Calculated properties

Calculations on Ti (space group Fm-3m) with LDA yield a density of 4.970 g/cm³, a mean distance to the nearest neighbour of 2.828 Å, a lattice constant a of 3.999 Å and a mean distance from the Ti site to its 12 nearest neighbours of 2.828 Å. In the lab, Ti (fcc, Fm-3m) shows a = 4.116 Å (film, nanostructure, nanocrystalline, ECR plasma sputtered on NaCl, X-ray and electron diffraction). In the lab, Ti (hex, P63/mmc) shows a density of 4.51 g/cm³.

With PET-OMat-S (machine-learned potential), we obtain for Zr2TiWSi4 (space group Pmm2) a lowest optical phonon at the zone centre (negative if imaginary) of 70.76 cm⁻¹.

Calculations on CGeSnTi (space group P3m1, No. 156) with PET-OMat-S (machine-learned potential) yield a bulk modulus of 82 GPa.

With PBE+D3, we obtain for AlAs3GaIn (space group Cm, No. 8) an energy of formation of -0.36 eV per atom.

With rev-vdW-DF2, we obtain for Ge2InSbTe5 (space group R3m) (remark: doubtful) a density of states within about 0.2 eV of the Fermi level of 0.267 states/eV per atom.

With PET-OMat-S (machine-learned potential), we obtain for C2MoTa (space group P4/mmm, No. 123) a bulk modulus of 323 GPa.

With GGA-PBE, we obtain for O4TiW (space group Cmmm, No. 65) (+3% uniaxial strain parallel to [010]) a volume of 11.3 Å³ per atom.

With PBE+D3(BJ), we obtain for a 2D form of Bi2SSeTe (strained +1.5% along both in-plane axes) (remark: doubtful) an electron affinity of 4.78 eV.

Calculations on AlAs4Ga2In (space group R3m, No. 160) (-2% uniaxial strain parallel to [0001]) with PBE+D4 yield a volume of 24.1 Å³ per atom.

Calculations on Ni (nickel) with GGA-PBEsol yield an elastic constant C12 of 182.4 GPa, an elastic constant C44 of 148.4 GPa and a largest spin moment on one atom of 0.653 μB. As measured, Ni (Fm-3m) has a C12 of 153 GPa (fcc), a C44 of 118 GPa (fcc, single crystal) and an ordered moment of 0.6 μB (fcc, for Ni, 0 K, neutron diffraction).

Calculations on SbTaO4 (space group Pmn21) with rSCAN yield a mean electron mass of 1.98 electron masses.

With GGA-PBEsol, we obtain for a 2D form of CdMoO6Te (uniaxial strain of +3% in the sheet plane, transverse to the shortest primitive vector, no Poisson relaxation) an energy relative to the unstrained cell of 3.104 meV/atom and a uniaxial stress, positive in tension of 2.560 N/m.

Calculations on Ge3O8Si (space group C2/m, No. 12) with GGA-PBEsol yield a hole mass (harmonic mean over directions) of 1.277 m_e.

Calculations on Ge4SSe2Te (space group Pm, No. 6) ((001) biaxial strain, ε_∥ = +2%, ε_⊥ = 0) with LDA+SOC yield a calculated smallest direct gap of 0.599 eV.

Calculations on GeO4Si (space group P-421m, No. 113) (+1.5% uniaxial deformation along [001], cell otherwise fixed) with HSE06@PBE yield a calculated smallest direct gap of 4.656 eV.

Calculations on Mo2S2SeTe (space group P3m1, No. 156) (+0.5% (0001) biaxial strain) with rVV10 yield an energy relative to the unstrained cell of 0.659 meV/atom and a mean in-plane stress, positive in tension of 0.996 GPa.

With PET-OMat-S (machine-learned potential), we obtain for CoNiRuSi6 (space group Imm2, No. 44) (external pressure of 4 GPa) a volume of 13.5 Å³ per atom.

Calculations on SrCa6Cd (space group P4/mmm) (+1.6% biaxial strain in the (001) plane) with PET-OMat-S (machine-learned potential) (remark: doubtful: it relaxed to a cell whose proportions differ from the given one's by over 8%) yield a volume of 39.8 Å³ per atom.

With MACE-MPA-0 (machine-learned potential), we obtain for BrCuIn2Se3 (space group P1, No. 1) (-1% uniaxial strain parallel to [100]) an energy relative to the unstrained cell of 0.151 meV/atom and a uniaxial stress, positive in tension of -0.168 GPa.

With GGA-PBEsol, we obtain for AlCMoTi (space group P-6m2, No. 187) a density of states within about 0.2 eV of the Fermi level of 0.511 states/eV per atom.

With GGA-PBE, we obtain for Ba2ZrTiO6 (space group P4/mmm) (+0.8% uniaxial strain along [001]) a calculated band gap of 2.22 eV. Experimentally, unstrained Ba2ZrTiO6 (alloy, Pm-3m) has a band gap of 3.3 eV (diffuse reflectance).

With r²SCAN, we obtain for CaMnO6SrTi (space group Pmmm, No. 47) a net moment of 0.30 μB per atom.

With GGA-PBEsol, we obtain for HfO8PbSi2 (space group Imm2, No. 44) (external pressure of 5 GPa) a hole mass (harmonic mean over directions) of 1.627 m_e.

Calculations on La5N4Sb (space group C2/m) with GGA-PBEsol yield a volume of 21.9 Å³ per atom.